Computed values

Crystal, Symmetry, Case, Functional, Result, observed
ordered Si0.25Ge0.75C, "P-43m, #215", "In-for-Si substitution (In_Si), substitution level 1/4", r²SCAN, unit cell dimension a 4.562 Å; average nearest-neighbor distance at the 4-coordinate dopant site 2.165 Å; relative change in volume per atom 3.125 %, -
cubic perovskite KNiF3, Pm-3m, "Fe substituting for Ni, 1 in 6", GGA-PBE, unit cell dimension a 4.076 Å; average nearest-neighbor distance at the 6-coordinate dopant site 2.038 Å; relative change in volume per atom 1.429 %, -
In2GaP3, P3m1, -, r²SCAN, unit cell dimension a 4.068 Å; lattice constant c 10.00 Å, -
Pt3IrSi4, "Pm, #6", "In-for-Si substitution (In_Si) (site 4 of 4), substitution level 1/16", GGA-PBE, unit cell dimension a 5.604 Å; lattice constant b 3.600 Å; lattice constant c 6.095 Å; average nearest-neighbor distance at the 8-coordinate dopant site 2.741 Å; relative change in volume per atom 1.854 %, -
TaTiC2, "P2/m, #10", -, r²SCAN, unit cell dimension a 5.391 Å; lattice constant b 3.118 Å; lattice constant c 7.631 Å; density ρ 9.819 g/cm3; average nearest-neighbor distance 2.177 Å; angle between the a and c axes of the conventional cell 90.06 degrees, -
Co2NbScSb2, "R3m, #160", "Lu-for-Sc substitution (Lu_Sc), substitution level 1/4", DFT-LDA, unit cell dimension a 4.182 Å; lattice constant c 20.46 Å; average nearest-neighbor distance at the 10-coordinate dopant site 2.831 Å; relative change in volume per atom 0.930 %, -
SrC2N2S2, "C2/c, #15", "Y-for-Sr substitution (Y_Sr), substitution level 1/4", GGA-PBEsol, unit cell dimension a 9.807 Å; lattice constant b 6.402 Å; lattice constant c 7.891 Å; average nearest-neighbor distance at the 4-coordinate dopant site 2.380 Å; relative change in volume per atom -4.371 %, -
Mg3B2O6, "Pnnm, #58", "Hg-for-B substitution (Hg_B), 25% Hg substitution", GGA-PBEsol, unit cell dimension a 4.663 Å; lattice constant b 5.672 Å; lattice constant c 8.591 Å; average nearest-neighbor distance at the 3-coordinate dopant site 2.072 Å; relative change in volume per atom 10.31 %, -
RuCoNiSi6, Imm2, -, GGA-PBE, unit cell dimension a 3.822 Å; lattice constant b 5.576 Å; lattice constant c 11.59 Å; density ρ 5.205 g/cm3; average nearest-neighbor distance 2.339 Å; shortest interatomic contact 2.319 Å, -
sodium telluride, "Fm-3m, #225", -, DFT-LDA, unit cell dimension a 7.111 Å; density ρ 3.207 g/cm3; average nearest-neighbor distance 3.079 Å; shortest interatomic contact 3.079 Å, "a = 7.329 Å (antifluorite), density = 2.9 g/cm³"
ordered Mg0.5Hg0.5Se0.25Te0.75, "Pmm2, #25", -, GGA-PBE, unit cell dimension a 4.593 Å; lattice constant b 9.200 Å; lattice constant c 6.392 Å; density ρ 5.605 g/cm3; average nearest-neighbor distance 2.748 Å; average nearest-neighbor distance around Hg (CN = 4) 2.838 Å, -
ordered In0.5Ga0.25Al0.25As, "R3m, #160", -, r²SCAN, unit cell dimension a 4.166 Å; lattice constant c 40.88 Å, -
Cd2SSe, P-4m2, "As substituting for S, 1 in 8", r²SCAN, unit cell dimension a 4.259 Å; lattice constant c 6.005 Å; average nearest-neighbor distance at the 4-coordinate dopant site 2.590 Å; relative change in volume per atom 0.635 %, -
VMoN2, P-3m1, -, r²SCAN, unit cell dimension a 2.805 Å; lattice constant c 5.468 Å; density ρ 7.795 g/cm3; average nearest-neighbor distance 2.091 Å; shortest interatomic contact 2.061 Å, -
PbCdSeTe, "P3m1, #156", -, GGA-PBEsol, unit cell dimension a 4.623 Å; lattice constant c 7.866 Å; density ρ 6.000 g/cm3; average nearest-neighbor distance 2.749 Å; shortest interatomic contact 2.649 Å, -
ordered Sn0.2Si0.8C, "R3m, #160", -, GGA-PBEsol, unit cell dimension a 3.175 Å; lattice constant c 39.19 Å, -
ordered Si0.5Ge0.5, "Cm, #8", "As-for-Ge substitution (As_Ge) (next to 3 Ge and 1 Si), -1% biaxial strain in the (10-10) plane (cubic {211}), 16.7% As substitution", GGA-PBEsol, unit cell dimension a 6.879 Å; lattice constant b 3.892 Å; lattice constant c 9.521 Å; average nearest-neighbor distance at the 4-coordinate dopant site 2.436 Å; relative change in volume per atom 0.813 %, -
Sn4S5Se3, Pm, "Cl substituting for Se (site 3 of 3), 1 in 6", PBE+D3(BJ), unit cell dimension a 6.481 Å; lattice constant b 3.739 Å; lattice constant c 11.77 Å; average nearest-neighbor distance at the 3-coordinate dopant site 2.781 Å; relative change in volume per atom -0.030 %, -
3C-silicon carbide, -, "Sb-for-Si substitution (Sb_Si), substitution level 1/27", GGA-PBEsol, unit cell dimension a 4.388 Å; average nearest-neighbor distance at the 4-coordinate dopant site 2.058 Å; relative change in volume per atom 1.447 %, -
cadmium germanium phosphide chalcopyrite, -, -, r²SCAN, unit cell dimension a 5.761 Å; lattice constant c 10.83 Å; density ρ 4.564 g/cm3; average nearest-neighbor distance 2.393 Å; shortest interatomic contact 2.336 Å, "a = 5.74 Å, density = 4.48 g/cm³ (chalcopyrite)"
Al2NP, "R3m, #160", "Ge-for-P substitution (Ge_P), substitution level 1/7", GGA-PBEsol, unit cell dimension a 3.402 Å; lattice constant c 17.81 Å; average nearest-neighbor distance at the 4-coordinate dopant site 2.366 Å; relative change in volume per atom -0.653 %, -
A15 niobium-germanium, -, -, GGA-PBEsol, unit cell dimension a 5.103 Å, "a = 5.142 Å (A15, unirradiated, as-deposited, partially disordered)"
Ni2Zr, "Fd-3m, #227", -, GGA-PBEsol, unit cell dimension a 6.874 Å, "a = 6.902 Å (C15, X-ray diffraction)"
α-silicon nitride, -, "C-for-N substitution (C_N) (site 1 of 4), substitution level 1/16", GGA-PBE, unit cell dimension a 7.857 Å; lattice constant c 5.696 Å; average nearest-neighbor distance at the 3-coordinate dopant site 1.828 Å; relative change in volume per atom 1.442 %, -